According to WC, Pd<sub>6</sub>FeMn (P4/mmm, no. 123) has a magnetic moment of 1.09 μB per atom.
At the r2SCAN level, BaPbSr2Hf4O12 (I4/mmm) (-0.5% biaxial strain in the (001) plane) shows a strain normal to the (001) plane of 0.247 %.
According to MACE-MPA-0 (machine-learned potential), Al<sub>2</sub>Ga<sub>2</sub>N<sub>2</sub>AsP (P2, no. 3) (+0.5% (001) biaxial strain) (remark: doubtful: it relaxed to a cell whose proportions differ from the given one's by over 8%) has a volume of 15.8 Å³ per atom.
According to r2SCAN, NbZr2GeO8 (P-4m2) (remark: doubtful) has a density of states within about 0.4 eV of the Fermi level of 0.212 states/eV per atom.
At the PBEsol level, In<sub>4</sub>Ag<sub>2</sub>LiNaS<sub>8</sub> (C2, no. 5) shows a shortest distance from In to its first shell of neighbours of 2.449 Å and a longest distance from In to its first shell of neighbours of 2.493 Å.
According to HSE06, La2YCu3O6 (C2/m) has a computed band gap of 3.85 eV.
According to r2SCAN, HfFe<sub>3</sub>Cs<sub>2</sub>F<sub>12</sub> (C2/m, no. 12) has a largest spin moment on one atom of 3.700 μB.
At the BLYP level, ZnMg<sub>3</sub>N (Pm-3m, no. 221) shows a volume of 16.1 Å³ per atom.
At the r2SCAN level, IrLaGe (I4<sub>1</sub>md, no. 109) (uniaxial strain ε = +1.6% along [001]) shows a lattice constant a of 4.349 Å, a lattice constant c of 14.43 Å, a density of 9.824 g/cm³, a mean distance to the nearest neighbour of 2.687 Å, a shortest distance from Ir to its first shell of neighbours of 2.455 Å and a longest distance from Ir to its first shell of neighbours of 2.468 Å.
At the PBEsol level, a freestanding sheet of GeBiSbSe<sub>4</sub> (under an in-plane biaxial strain of +2.4%) shows an energy relative to the unstrained cell of 7.993 meV/atom and a mean in-plane stress, positive in tension of 2.657 N/m.
At the PBE level, SnFe<sub>2</sub>PbO<sub>6</sub> (Fm-3m, no. 225) shows a computed band gap of 0.00 eV.
According to MEAM (force field), hexagonal close-packed Rh (uniaxial strain ε = +0.5% along [0001]) has a volume of 13.8 Å³ per atom. As measured, unstrained Rh (Fm-3m) has a volume of 13.75 Å³/atom (diffraction).
According to PET-OMat-S (machine-learned potential), anatase TiO<sub>2</sub> (uniaxial strain ε = -0.75% along [001]) (remark: without LO-TO splitting) has a highest zone-center phonon of 602 cm⁻¹. Experimentally, unstrained TiO2 (anatase, I41/amd) has a highest zone-centre phonon of 639 cm⁻¹ (powder, Raman).
At the LDA level, ZnSiN<sub>2</sub> (R3m, no. 160) shows a volume of 10.2 Å³ per atom.
At the optB88-vdW level, Sb<sub>2</sub>Se<sub>2</sub>Te (R3m, no. 160) (-1.5% (0001) biaxial strain) shows a computed band gap of 0.34 eV.
According to PBE+D3(BJ), ReTa<sub>2</sub>NbS<sub>8</sub> (P3m1, no. 156) has a computed band gap of 0.00 eV.
According to rVV10, GaN (P-6m2) has a volume of 14.3 Å³ per atom. Experimentally, GaN (P63mc) has a volume of 11.52 Å³/atom (diffraction).
At the SevenNet-0 (machine-learned potential) level, Sr2HfRuO6 (P4/mbm) shows a highest zone-centre vibration of the computed cell of 781.2 cm⁻¹ and an energy relative to the I4/m order of -5.095 meV/atom.
At the LDA level, a sheet of GeSe (+1.5% biaxial strain in its plane) shows a lowest optical phonon at the zone centre (negative if imaginary) of 71.16 cm⁻¹.
At the revPBE level, Zr<sub>2</sub>SrBaO<sub>6</sub> (I-42m, no. 121) (remark: doubtful: it includes the strain energy of another functional's geometry) shows a formation energy of -3.10 eV per atom.
At the PBEsol level, MnPbS<sub>3</sub> (P6<sub>3</sub>mc, no. 186) shows a computed band gap of 0.00 eV.
According to MACE-MPA-0 (machine-learned potential), Sn<sub>2</sub>PtFe<sub>9</sub> (Cmmm, no. 65) has a volume of 13.7 Å³ per atom.
At the MACE-MPA-0 (machine-learned potential) level, TaSiC<sub>2</sub> (R3m, no. 160) shows a bulk modulus of 166 GPa.
At the PBE level, a freestanding sheet of BiSbS<sub>3</sub> (remark: doubtful) shows an electron affinity of 5.48 eV.